Calculated properties

[HSE06+D3] C₂H₆N₁₀O₂ in P1̄: mean atomic volume = 9.0 Å^3/atom; vs experiment: volume = 8.77 Å³/atom (298 K, diffraction)
[PET-OMAD-S (machine-learned potential)] YPd4Cu2Cd in R-3m: mean atomic volume = 15.6 Å^3/atom
[r²SCAN+D3(BJ)] AsFCl2 in Cm (remark: doubtful: it relaxed to a cell whose proportions differ from the given one's by over 8%): mean atomic volume = 25.6 Å^3/atom
[vdW-DF2] Mg₃Sc₂Co₂ in C2/m: mean atomic volume = 19.0 Å^3/atom
[rSCAN] RbKNaBi in P6₃mc: mean atomic volume = 42.1 Å^3/atom
[PET-OMAD-S (machine-learned potential)] Cs3TaSe4 in I-42m: mean atomic volume = 48.9 Å^3/atom
[DFT (r2SCAN)] Zr₆Co₄AgAu in I4/mmm, -0.5% strain applied along the [001] axis: mean atomic volume = 17.2 Å^3/atom
[GAM] RhPt₇ in Fm3̄m: mean atomic volume = 15.6 Å^3/atom
[PET-MAD-S 1.6 (machine-learned potential)] LiScPdGe in P-43m, -1.5% biaxial strain in the (111) plane: mean atomic volume = 15.9 Å^3/atom
[DFT (r2SCAN)] Mn₄Ni₅ in I4/mmm, ε_biax = +1.5% in the (001) plane (remark: not the ground state; doubtful): mean atomic volume = 12.4 Å^3/atom
[DFT (LDA)] BaMgIn3 in I-4m2, at 3 GPa: mean atomic volume = 25.9 Å^3/atom
[DFT (PBEsol)] In₇NAs₃P₃ in R3m: mean atomic volume = 25.1 Å^3/atom
[PET-MAD-S 1.6 (machine-learned potential)] Pb₂CdSnS₄ in I4/mmm: mean atomic volume = 24.8 Å^3/atom
[DFT (r2SCAN)] Cs₂HfF₄Br₂ in C2/m, ε_biax = +1% in the (001) plane: mean atomic volume = 28.6 Å^3/atom
[OFR2] NaRbLa2O4 in P-6m2: mean atomic volume = 17.7 Å^3/atom
[rev-vdW-DF2] Ga2TeS in R3m, -2% uniaxial strain along [1-100]: mean atomic volume = 26.0 Å^3/atom
[hybrid DFT (HSE06)] Ca₂TaPt₄Si₃ in P4̄m2: mean atomic volume = 17.9 Å^3/atom
[MACE-MPA-0 (machine-learned potential)] SnSi₈C in R3m, at p = 3 GPa: mean atomic volume = 19.1 Å^3/atom
[vdW-DF3-opt1] C4H12F4O2Se2Sn2 in P-1: mean atomic volume = 11.5 Å^3/atom
[SevenNet-l3i5 (machine-learned potential)] Ce₂STeH₂ in P3̄m1: mean atomic volume = 18.9 Å^3/atom
[DFT (r2SCAN)] NaMnVF₆ in P312: mean atomic volume = 13.1 Å^3/atom
[PET-MAD-S 1.6 (machine-learned potential)] ordered Hg₀.₂Zn₀.₈Se₀.₂Te₀.₈ in Cm, at p = 4.5 GPa: mean atomic volume = 26.3 Å^3/atom
[PET-OMat-S (machine-learned potential)] Ti₃Re₈Al in P3m1, ε_biax = +3% in the (0001) plane: mean atomic volume = 16.8 Å^3/atom
[DFT (PBEsol)] CdHfF₆ in Fm3̄m: mean atomic volume = 18.7 Å^3/atom